DFT results

A substitutional gallium dopant (GaGe) in diamond-cubic Ge (#227) (1 of 32 replaced) was studied in DFT (PBEsol), where its density of states within about 0.4 eV of the Fermi level equals 0.144 states/eV per atom.
Within r2SCAN meta-GGA, HfSi3O8 (#5) is found to have a computed band gap of 5.68 eV.
a (11-20)-oriented Ag2CuAl surface (#156) (7.1 Å thick film) was studied in DFT (PBE), where its computed band gap equals 0.00 eV.
Within MACE-MPA-0 (machine-learned potential), MnFeAl2 (#123) is found to have a volume of 12.4 Å³ per atom.
La2LuScO6 (#146) was studied in PW91 (remark: doubtful: it includes the strain energy of another functional's geometry), where its formation energy equals -3.48 eV per atom.
A neutral Sc-on-In antisite in ScInN2 (R-3m) (28-atom cell, from the pure elements) was studied in SevenNet-0 (machine-learned potential), where its formation energy equals -4.61 eV.
Within DFT (PBE), a (100)-oriented TiCoSi surface (#62) (9.2 Å thick film) is found to have a work function of 4.80 eV.
Within mBJ, a zinc atom occupying a manganese lattice site (ZnMn) in gamma-HMnO2 (25% Zn doping) (remark: not the ground state) is found to have a net spin moment of the cell of 9.001 μB and a largest spin moment on one atom of 3.588 μB.
A two-dimensional (2D) nanosheet of Mo3S4Se2 (#8) (1 monolayer) was studied in PET-MAD-S 1.6+D3(BJ) (machine-learned potential), where its formation energy equals -0.88 eV per atom.
Within DFT-LDA, wurtzite AlAs is found to have a computed widest gap near the Fermi level of 1.745 eV and a computed gap between filled and empty levels of 1.745 eV. Experimentally, AlAs (zincblende, F-43m) has a band gap of 2.15 eV (300 K, indirect).
Within DFT (PBEsol), the (11-20) surface of Ga2NP (P3m1) (3.5 Å film) is found to have an ionization potential of 5.50 eV.
A zinc atom occupying an indium lattice site (ZnIn) in Zr2InC MAX phase (#194) (1 of 8 replaced) was studied in DFT (PBEsol), where its substitution energy equals 1.04 eV.
Within r2SCAN meta-GGA, a palladium atom occupying a silver lattice site (PdAg) in AgAl5 (#12) (1 of 6 replaced) is found to have a substitution energy of -1.75 eV.
a (100)-oriented tetragonal ZrO2 surface (5.4 Å thick film) was studied in DFT (PBEsol), where its ionization potential equals 4.75 eV.
elpasolite Cs2AgInCl6 was studied in DFT-LDA, where its longitudinal speed of sound in a polycrystal equals 3.763 km/s, its transverse speed of sound in a polycrystal equals 1.905 km/s and its elastic Debye temperature equals 211.9 K.
a (11-20)-oriented wurtzite CdS surface (6.2 Å thick film) was studied in HSE06@PBE, where its electron affinity equals 3.83 eV. In experiments on CdS (P63mc), the electron affinity is 4.5 eV (approximate value).
Within r2SCAN meta-GGA, a neutral bromine monovacancy (VBr) in a sheet of Ca2CuO2Br2 (28 atoms/cell) (remark: doubtful) is found to have a work function of 4.72 eV.
Within DFT (PBE), a (110)-oriented zinc-blende HgSe surface (#216) (8.9 Å thick film) is found to have an electron affinity of 4.77 eV.
Within DFT (PBE), a neutral Zr vacancy in a sheet of Hf2ZrS6 (36-atom cell) is found to have an electron affinity of 5.15 eV.
Rh2LiAuPb8 (P422) was studied in PBE+rVV10L (remark: doubtful: it includes the strain energy of another functional's geometry), where its energy of mixing from RhAuPb4 and RhLiPb4 in the I422 structure equals 2.635 meV/atom.
Within DFT (PBEsol), Al2Cu (#12) is found to have a shortest distance between two atoms of 2.619 Å.
Within DFT (PBE), the neutral hydrogen interstitial (H_i) in MgZn4O5 (#8) (relative to the pure elements, supercell of 30 atoms) (remark: doubtful: it includes the strain energy of another functional's geometry) is found to have a formation energy of 1.57 eV.
Within DFT (PBE), YScTaNbO8 (#5) is found to have a density of 6.220 g/cm³, a mean distance to the nearest neighbour of 1.959 Å, a lattice constant a of 6.929 Å, a lattice constant b of 10.91 Å, a lattice constant c of 5.031 Å and a β of the conventional cell of 131.2 °.
Within PET-MAD-S 1.6 (machine-learned potential), D022 TaAl3 (#139) is found to have a formation energy of -0.38 eV per atom. In the lab, TaAl3 (I4/mmm) shows a formation enthalpy of -26.1 kcal/mol (298 K).
Within DFT (PBE), a neutral Zr vacancy in HfZrC2 (R-3m) (28-atom cell, from the pure elements) (remark: doubtful: it includes the strain energy of another functional's geometry) is found to have a formation energy of 9.05 eV.
Within DFT (PBE), wurtzite GaN (#186) is found to have a volume of 11.8 Å³ per atom. Experiment gives it a volume of 11.52 Å³/atom (diffraction).
Within PW91, a two-dimensional (2D) nanosheet of Ta3CrTe4Se4 (remark: not the ground state) is found to have a work function of 4.75 eV.
Within PBE+D3(BJ), a two-dimensional (2D) nanosheet of 2H-WSSe (2L) (remark: doubtful) is found to have an electron affinity of 4.62 eV.
Ta3NbAs4P4 (#8) was studied in DFT (PBE), where its formation energy equals -0.59 eV per atom.
Within DFT-LDA, a neutral selenium monovacancy (VSe) (next to 3 Ga) in YGaSe3 (#156) (relative to the pure elements, supercell of 35 atoms) (remark: doubtful: it includes the strain energy of another functional's geometry) is found to have a formation energy of 3.06 eV.
A neutral Sb-on-Bi antisite in a sheet of BiSbSeTe2 (35-atom cell, from the pure elements) was studied in SCAN (remark: doubtful: it includes the strain energy of another functional's geometry), where its formation energy equals 0.17 eV.
L10 NiPt (#123) was studied in DFT (PBE), where its density of states within about 0.4 eV of the Fermi level equals 1.446 states/eV per atom, its spin polarisation near the Fermi level equals -43.43 %, its largest spin moment on one atom equals 0.747 μB, its Drude plasma energy (mean over directions) equals 6.914 eV, its Drude plasma energy (in the basal plane) equals 7.066 eV and its Drude plasma energy (along c) equals 6.599 eV. Experiment gives Ni0.5Pt0.5 (alloy, Fm-3m) an ordered moment of 0.28 μB (for Ni, magnetic diffuse neutron scattering).